First-principles data

Calculations on Na2Tl (Immm) with r2SCAN meta-GGA yield a volume per atom of 28 Å3/atom. Measurements on Na2Tl (C2221) find a volume of 30.14 Å³/atom (diffraction).
With r2SCAN meta-GGA, we obtain for TiNb2O3 (P4/mmm) a volume per atom of 12 Å3/atom.
With r2SCAN+rVV10, we obtain for Cu1 Rb3 Se2 (R-3c) a volume per atom of 37 Å3/atom.
Calculations on Hf3Rh4 (R-3) with r2SCAN meta-GGA yield a volume per atom of 17 Å3/atom.
With r2SCAN meta-GGA, we obtain for Br1 Cs2 F2 I1 (I4mm) a volume per atom of 33 Å3/atom.
Calculations on SnI2·2H2O (I-4m2) with rev-vdW-DF2 yield a volume per atom of 20 Å3/atom.
Calculations on cubic CsPbCl3 (Pm-3m) with r2SCAN+rVV10 yield a volume per atom of 36 Å3/atom. When it is measured, the volume is 35.22 Å³/atom (diffraction).
With r2SCAN meta-GGA, we obtain for Ca1 Ga1 Pd2 (Fm-3m) a volume per atom of 17 Å3/atom.
With r2SCAN+rVV10, we obtain for As1 Pd1 Po1 (P213) a volume per atom of 22 Å3/atom.
With r2SCAN meta-GGA, we obtain for pyrite-type PtP2 (Pa-3) a volume per atom of 16 Å3/atom. As measured, it has a volume of 15.40 Å³/atom (diffraction).
With r2SCAN meta-GGA, we obtain for Rh1 Sr2 Tl7 (P4mm) a volume per atom of 30 Å3/atom.
Calculations on Cs1 Cu1 Mg1 Te2 (I-4m2) with r2SCAN+rVV10 yield a volume per atom of 31 Å3/atom.
With HSE06+D3, we obtain for RbNaTe (P4/nmm) a volume per atom of 34 Å3/atom.
Calculations on weberite-type Sm3TaO7 (C2221) with r2SCAN meta-GGA yield a volume per atom of 14 Å3/atom.
Calculations on Br5 Ge2 Li1 (C2/c) with r2SCAN+rVV10 yield a volume per atom of 27 Å3/atom.
Calculations on ordered Ba0.5Sr0.5Tl3 (P4/mmm) with DFT (PBE) yield a volume per atom of 33 Å3/atom.
Calculations on Cl2 Sr1 (P4/nmm) with HSE06 hybrid DFT yield a volume per atom of 27 Å3/atom. Experiment gives Cl2 Sr1 (Fm-3m) a volume of 28.23 Å³/atom (diffraction).
With r2SCAN+rVV10, we obtain for TlOH (P213) a volume per atom of 16 Å3/atom.
Calculations on Br3 Cs1 In1 (Fm-3m) with r2SCAN+rVV10 yield a volume per atom of 37 Å3/atom.
With r2SCAN+rVV10, we obtain for hexagonal BaBr2 (P-62m) a volume per atom of 33 Å3/atom. As measured, BaBr2 (Pnma) has a volume of 33.90 Å³/atom (diffraction).
Calculations on In2 O7 W2 (P-1) with r2SCAN meta-GGA yield a volume per atom of 17 Å3/atom.
With r2SCAN meta-GGA, we obtain for Al4 La1 Sc3 (P4/mmm) a volume per atom of 21 Å3/atom.
Calculations on Be2 Ca1 Cu2 Pd1 (Imma) (no spin) with r2SCAN meta-GGA yield a volume per atom of 14 Å3/atom.
With r2SCAN meta-GGA, we obtain for Ru1 Sb2 Te1 (P21/c) a volume per atom of 25 Å3/atom.
Calculations on Na2 P2 Si1 (Ibam) with r2SCAN meta-GGA yield a volume per atom of 22 Å3/atom.
With r2SCAN meta-GGA, we obtain for Au1 In1 Mg1 (F-43m) a volume per atom of 22 Å3/atom.
Calculations on M'-LuTaO4 with r2SCAN meta-GGA yield a volume per atom of 12 Å3/atom. In the lab, it shows a volume of 11.92 Å³/atom (diffraction).
Calculations on O4 Ru1 (R3c) with r2SCAN+rVV10 yield a volume per atom of 15 Å3/atom.
With r2SCAN+rVV10, we obtain for Cs2AgBiBr6 (I4/m) a volume per atom of 35 Å3/atom.
With r2SCAN meta-GGA, we obtain for Re4 Tc1 (P63/mmc) a volume per atom of 15 Å3/atom.
Calculations on F1 Na3 Te1 (Pm-3m) with HSE06+D3 yield a volume per atom of 19 Å3/atom.
With r2SCAN+rVV10, we obtain for Br2 F1 K1 Sn1 (Imm2) a volume per atom of 28 Å3/atom.